Calculations on AuScTe2 in P-3m1 with DFT-HSE06 yield a calculated Eg (direct) of 1.168 eV.

Calculations on SnSi3O8 in #12 with AM05 yield a calculated Eg (direct) of 3.406 eV.

Calculations on Mg2TiO4 in P4122 (-4.5% biaxial strain in the (001) plane) with DFT-PBE yield a calculated Eg (direct) of 3.536 eV.

Calculations on cubic perovskite lanthanum aluminum oxide (pressure: 6 GPa) with DFT-HSE06 yield a calculated Eg (direct) of 5.104 eV. Experimentally, LaAlO3 (perovskite, R-3c) at ambient pressure has a band gap of 5.6 eV.

With DFT-PBE, we obtain for TiSi3O8 in #10 a calculated Eg (direct) of 1.181 eV.

With GW (G₀W₀@PBE), we obtain for TiPdSi in #216 a calculated Eg (direct) of 2.065 eV.

Calculations on zincblende gallium mononitride (pressure: 4 GPa) with HSE06@PBE yield a calculated Eg (direct) of 2.933 eV. Experimentally, GaN (zincblende, F-43m) at ambient pressure has a band gap of 3.3 eV (0 K, direct).

With GW (G₀W₀@PBE), we obtain for GaAlN2 in #156 ((0001) in-plane biaxial strain of -2%) a calculated Eg (direct) of 4.396 eV.

Calculations on Pb3Ti2SnO9 in P4mm with DFT-HSE06 yield a calculated Eg (direct) of 3.399 eV.

Calculations on vacancy-ordered double perovskite rubidium hexachlorotellurate(IV) ((001) in-plane biaxial strain of -1.2%) with DFT (LDA) yield a calculated Eg (direct) of 2.519 eV.

Calculations on HfSn3Se8 in P-3m1 (-3.6% biaxial strain in the (0001) plane) with HSE06@PBE (remark: doubtful: the step to a band edge, which was taken from another method's bands, may not hold here) yield a calculated Eg (direct) of 0.530 eV.

Calculations on SrAl2HfO6 in #155 with revPBE yield a calculated Eg (direct) of 3.747 eV.

With DFT (LDA), we obtain for SnSSe in #10 (+1% strain applied along the [001] axis) a calculated Eg (direct) of 0.846 eV.

With PW91, we obtain for a sheet of gallium monotelluride a calculated Eg (direct) of 2.006 eV.

With DFT-PBEsol, we obtain for Pb2ZrSnO6 in #25 a calculated Eg (direct) of 2.718 eV.

Calculations on Mg5ZnS6 in C2/m (+1% uniaxial strain along [100]) with DFT-r2SCAN yield a calculated Eg (direct) of 2.695 eV.

With LAK, we obtain for CdZnSSe in #156 (+1.2% strain applied along the [0001] axis) a calculated Eg (direct) of 1.507 eV. Experiment gives Cd0.5Zn0.5S0.5Se0.5 (wurtzite, P63mc) a band gap of 2.45 eV (film, 300 K, optical transmission).

Calculations on half-Heusler titanium cobalt antimonide in #216 (pressure: 2 GPa) with DFT-r2SCAN yield a calculated Eg (direct) of 1.965 eV.

Calculations on InGa3SeS3 in #156 (-1% strain applied along the [0001] axis) with r2SCAN0 yield a calculated Eg (direct) of 2.933 eV.

Calculations on anatase TiO2 in I41/amd with HSEsol yield a calculated Eg (direct) of 3.862 eV. Experiment gives it a smallest direct gap of 3.98 eV (anatase, experiment quoted from earlier work).

With GW (G₀W₀@PBEsol), we obtain for sodium cobalt oxide in #164 a calculated Eg (direct) of 1.683 eV.

Calculations on MoSSe in #187 (-1% strain applied along the [11-20] axis) with DFT (LDA) yield a calculated Eg (direct) of 1.021 eV.

With DFT (LDA), we obtain for strontium monoxide in #129 a calculated Eg (direct) of 3.114 eV. Experimentally, SrO (Fm-3m) has a smallest direct gap of 5.79 eV (at X, at an unstated temperature, by optical measurements, on a single crystal).

Calculations on Mg2SSe in P-4m2 (-1.6% uniaxial strain along [001]) with PBE+D3(BJ) yield a calculated Eg (direct) of 2.921 eV.